Simulation summary

We ran vdW-DF2 on Li3Al2 [R-3m] and found that its average volume per atom is 16.4 Å^3/atom.
When CsInCl3 [I4/m, No. 87] (lattice parameters and atomic positions from r2SCAN+rVV10) is calculated with DD-RSH-CAM with spin-orbit coupling, the computed E_g^dir is 3.72 eV. When CsInCl3 (I4/m) is measured, the optical gap is 2.9 eV (charge-ordered distorted double perovskite, 300 K, optical absorbance in diamond anvil cell).